First-principles data

Task: estimate the PBEsol result for Hg$_{2}$SnCdSe$_{4}$ [Pmmm] ((001) plane strained biaxially by -4.5%).
Answer: unit-cell parameter a 3.881 Å, lattice parameter b 5.465 Å, cell length c 8.507 Å, volumetric mass density 8.727 g/cm^3, average nearest-neighbor distance 2.732 Å and shortest Se–neighbor distance in the first coordination shell 2.732 Å

Q: What does r2SCAN give for ReTiGe [P$\bar{6}$2m] (+1% [11$\bar{2}$0] uniaxial strain)?
A: The atomic volume is 15.1 Å3/atom.

Q: What does PBEsol give for ordered PbZr$_{0.5}$Hf$_{0.5}$O$_{3}$ [P4mm]?
A: The reciprocal of the direction-averaged inverse hole effective mass is 0.566 mₑ.

Task: estimate the PBE result for Ni$_{6}$ZrGe$_{6}$ [P6/mmm].
Answer: magnetic moment per atom 0.00 μB/atom

Task: estimate the MACE-MPA-0 (machine-learned potential) result for Zr$_{2}$ScLiO$_{6}$ [C2/m].
Answer: atomic volume 15.5 Å3/atom

Q: What does LAK give for GaHf [P$\bar{6}$m2]?
A: The mean density of states in a window of roughly ±0.2 eV centred on E$_{F}$ is 0.955 states/eV per atom and the mean Fermi velocity ⟨v$_{F}$⟩ is 4.143 10⁵ m/s.

Q: What does PBE+D3(BJ) give for Ga$_{3}$P$_{2}$Sb [P3m1] (remark: doubtful: the k-mesh, or the interpolation on it, may be too coarse)?
A: The polycrystalline longitudinal elastic wave velocity v$_{l}$ is 4.834 km s⁻¹, the transverse acoustic velocity v$_{T}$ in polycrystalline form is 2.525 km s⁻¹ and the Debye temperature from elastic wave velocities is 294.8 K.

Q: What does PBEsol give for AlMo$_{3}$ [Fm$\bar{3}$m]?
A: The atomic volume is 15.1 Å3/atom.

Q: What does PBEsol give for ordered KTa$_{0.5}$Nb$_{0.5}$O$_{3}$ [Amm2]?
A: The ΔH$_{f}$ is -2.68 eV per atom.

Task: estimate the PBE result for ordered Mg$_{0.5}$Zn$_{0.5}$O [P4/mmm].
Answer: energy per atom referenced to the C2/m atomic arrangement 0.276 meV atom⁻¹

Task: estimate the PET-MAD-S 1.6 (machine-learned potential) result for PbPd$_{2}$La$_{2}$ [P4/mbm].
Answer: ΔH$_{f}$ -0.90 eV per atom

Task: estimate the PBEsol result for ordered KAg$_{4}$Te$_{1.5}$Se$_{1.5}$ [Pmm2].
Answer: computed band gap E$_{g}$ 0.00 eV

Q: What does revPBE give for Ta$_{2}$NbCN$_{2}$ [P$\bar{6}$m2]?
A: The mean density of states in a window of roughly ±0.2 eV centred on E$_{F}$ is 0.390 states/eV per atom.

When MoO2 (P21/c) is measured, the formation enthalpy is -588.9 kJ/mol (298 K).
Task: estimate the PBEsol result for MoO$_{2}$ [Fm$\bar{3}$m].
Answer: ΔH$_{f}$ -1.78 eV per atom

Task: estimate the PBE result for Nb$_{2}$TaK$_{3}$O$_{9}$ [Cm] (+3% (001) biaxial strain, out-of-plane dimension fixed).
Answer: computed band gap E$_{g}$ 2.29 eV

Q: What does LDA give for ordered W$_{0.5}$Mo$_{0.5}$S$_{0.5}$Se$_{1.5}$ [P3m1] (remark: doubtful: it includes the strain energy of another functional's geometry)?
A: The ΔH$_{f}$ is -0.75 eV per atom.

Q: What does PBEsol give for WB$_{4}$ [Immm]?
A: The ΔH$_{f}$ is -0.16 eV per atom.

Task: estimate the PBE+D3(BJ) result for ordered In$_{0.5}$Ga$_{0.5}$Se$_{0.5}$Te$_{0.5}$ [R3m] (+3% (0001) biaxial strain, out-of-plane dimension fixed).
Answer: average nearest-neighbor distance 2.674 Å, shortest Se–neighbor distance in the first coordination shell 2.702 Å and longest Se–X distance (X = first-shell neighbor) 2.702 Å

Task: estimate the PBE result for Si$_{5}$P$_{6}$O$_{25}$ [R$\bar{3}$] (+3.6% (0001) biaxial strain, out-of-plane dimension fixed).
Answer: computed band gap E$_{g}$ 5.03 eV

Task: estimate the rigid-ion Morse (force field) result for GeSi$_{2}$O$_{6}$ [C2] ((001) plane strained biaxially by -0.75%).
Answer: atomic volume 13.6 Å3/atom

Task: estimate the r2SCAN result for ordered Ta$_{0.5}$Nb$_{0.5}$WC$_{2}$ [P2/m] ((100) plane strained biaxially by -1%).
Answer: unit-cell parameter a 5.440 Å, lattice parameter b 3.097 Å, cell length c 5.360 Å, volumetric mass density 13.42 g/cm^3, average nearest-neighbor distance 2.190 Å and shortest W–neighbor distance in the first coordination shell 2.180 Å

Task: estimate the PBE result for ordered W$_{0.5}$Mo$_{0.5}$ [Cmmm] (at the lattice parameters of NbMo).
Answer: average nearest-neighbor distance 2.780 Å and W-site bond length averaged over the 8 nearest neighbours 2.795 Å

Task: estimate the PET-OMat-S (machine-learned potential) result for CuCo$_{2}$ [I4/mcm].
Answer: softest optical mode frequency at q = 0 (negative if unstable) -43.35 1/cm

Experiment gives unstrained BiTe (P-3m1) a volume of 33.89 Å³/atom (diffraction).
Q: What does PBEsol give for BiTe [R$\bar{3}$m] ((0001) plane strained biaxially by +2.25%)?
A: The atomic volume is 32.0 Å3/atom.